Computed values

1. C1 Ge3 Si4 in P3m1: GFN1-xTB (tight binding) average volume per atom 19.9 Å3/atom
2. Ag1 C2 N3 in Pnma, under biaxial strain of -2.4% in the (100) plane: PBEsol average volume per atom 14.5 Å3/atom; vs measured: unstrained Ag1 C2 N3 (Pnma): volume = 14.53 Å³/atom (diffraction)
3. Ba1 F2 Sr1 in R-3m: LDA average volume per atom 25.6 Å3/atom
4. Cr1 Cu2 Ge1 Se4 in I-42m, under biaxial strain of +3% in the (001) plane: PBEsol average volume per atom 21.9 Å3/atom
5. Cl2 F1 La1 in P6₃/mmc, under biaxial strain of +0.8% in the (0001) plane: HSE06+D3 average volume per atom 24.8 Å3/atom
6. Ti5Pd2NiSi8 in Pm, +1% biaxial strain in the (001) plane: PET-OMat-S (machine-learned potential) average volume per atom 14.7 Å3/atom
7. Lu2 Ni2 Zn1 in Immm, -1.5% [100] uniaxial strain: HISS average volume per atom 17.4 Å3/atom
8. β-Ga2Se3 in Cc: SevenNet-0 (machine-learned potential) average volume per atom 26.0 Å3/atom; vs measured: volume = 24.56 Å³/atom (diffraction)
9. Ag2 Mg1 Se4 Sn1 in I-42m: LDA average volume per atom 26.5 Å3/atom
10. C1 Hf1 Ta2 in Cmmm, +1% [100] uniaxial strain: r2SCAN average volume per atom 16.1 Å3/atom
11. Bi1 In1 in P4/nmm, -2% [110] uniaxial strain: r²SCAN-L average volume per atom 31.6 Å3/atom; vs measured: unstrained Bi1 In1 (P4/nmm): volume = 29.88 Å³/atom (diffraction)
12. In3 S1 Se2 in Immm: PBEsol average volume per atom 23.7 Å3/atom
13. Cr1 Na2 Sc1 Se4 in P2/m, parallel spins: PBEsol average volume per atom 21.3 Å3/atom
14. Cu1 Rh2 Zr1 in I4/mmm: r2SCAN average volume per atom 15.1 Å3/atom
15. Co2 Er1 Zr1 in P4/mmm: MACE-MPA-0 (machine-learned potential) average volume per atom 17.2 Å3/atom
16. MgRuO4 in I41/amd: r2SCAN average volume per atom 12.2 Å3/atom